compound, space group, case, theory, remark, computed band gap [eV], expt.
theta-tantalum(III) nitride, "P6̄m2, hexagonal", -, optB88-vdW, -, 0.00, "TaN (ε, hexagonal B35): band gap 0 eV (a metal, no gap)"
CaHfIr, P4/nmm, -, r2SCAN, -, 0.00, -
Pd₅Se₄, "P2₁/c, monoclinic", "(010) slab, 9.2 Å slab", HSE06, -, 0.00, -
Ta4W, -, "(100) film, about 7 Å thick ({210} on the underlying cubic axes)", HISS, -, 0.00, -
CeRuSn, C2/m, "(010) surface, 7.1 Å film", HSE06, -, 0.00, -
ScTiCo₂, -, "film with its surfaces parallel to the (110) planes, with a thickness of about 8 Å", r2SCAN, doubtful, 0.00, -
CoPtCu₄, "P3̄m1, trigonal", "(101̄0) slab, 13.5 Å slab", HSE06, -, 0.00, -
Rh₃Pt, "P6₃/mmc, hexagonal", -, rev-vdW-DF2, -, 0.00, -
Na₄AgCl₅, "R3̄m, rhombohedral", -, HSE12, -, 5.01, -
ordered BiI₂.₅Br₀.₅, "P1, triclinic", -, PBEsol+D3, -, 2.32, -
LiLa₂TaO₆, "R3̄, rhombohedral", "(112̄0) slab, 5.7 Å slab", PBEsol, -, 3.61, -
MgTi₄InN₂, "P6̄m2, hexagonal", "(112̄0) slab, 4.6 Å slab", PBEsol+DMFT, -, 0.00, -
ordered Ga₀.₄Al₀.₆As, "Cm, monoclinic", "(010) slab, 4.0 Å slab", HSE03, -, 2.31, -
Nb₂VGa₃F₁₈, "P1̄, triclinic", -, GW (G0W0 from r²SCAN), -, 2.79, -
VSi₂O₆, "C2/c, monoclinic", "(001) slab, 5.0 Å slab", HSE06, -, 2.96, -
dysprosium orthovanadate, "I4₁/amd, tetragonal", "(110) slab, 5.0 Å slab", HSE06, -, 4.62, "bulk DyVO4 (I41/amd): band gap 3.65 eV (powder, diffuse reflectance)"
SrSbS₂I, "P2₁/m, monoclinic", "(010) slab, 10.5 Å slab", HSE06, -, 2.59, -
ordered Ga₀.₆Al₀.₄As₀.₄Sb₀.₆, "I4̄m2, tetragonal", -, HLE17, -, 0.45, -
IrRh₄, "I4/m, tetragonal", -, HSE06, -, 0.00, -
NpOs₂Si₂, "I4/mmm, tetragonal", -, r²SCAN-L, -, 0.00, -
iron monoboride, "Pnma, orthorhombic", -, PBEsol, -, 0.00, "band gap 0 eV (a metal, no gap)"
RbNdO₂, "R3̄m, rhombohedral", -, HSE06, doubtful, 4.00, -
Ba₅Ag, "P4/mmm, tetragonal", -, HISS, -, 0.00, -
CeRh2Ge2, I4/mmm, "(100) surface, 4.1 Å film", HISS, -, 0.00, -
Ga₃NAsSb, "Imm2, orthorhombic", -, HISS, -, 0.00, -
Rh₂Ga₂Ge, "C2/m, monoclinic", -, r2SCAN, -, 0.00, -
Hg2SeTe, P-4m2, "(100) surface, 15.7 Å film", HISS+SOC, -, 0.71, -
CrAl12, Im-3, -, HSE06, -, 0.00, -
ordered Ba₀.₅Sr₀.₂₅Ca₀.₂₅Se₀.₇₅S₀.₂₅, "P1, triclinic", -, SCAN0, -, 3.76, -
Sc2Ni2Si, Immm, "(100) surface, 7.8 Å film", r2SCAN, -, 0.00, -
InSbSe₂, "R3̄m, rhombohedral", "(101̄0) slab, 7.2 Å slab", HSE12s, -, 0.77, -
Ni₂AuZn, -, "film with its surfaces parallel to the (100) planes, ca. 8 Å thick, in the ordered crystal's own setting", HSE06, -, 0.00, -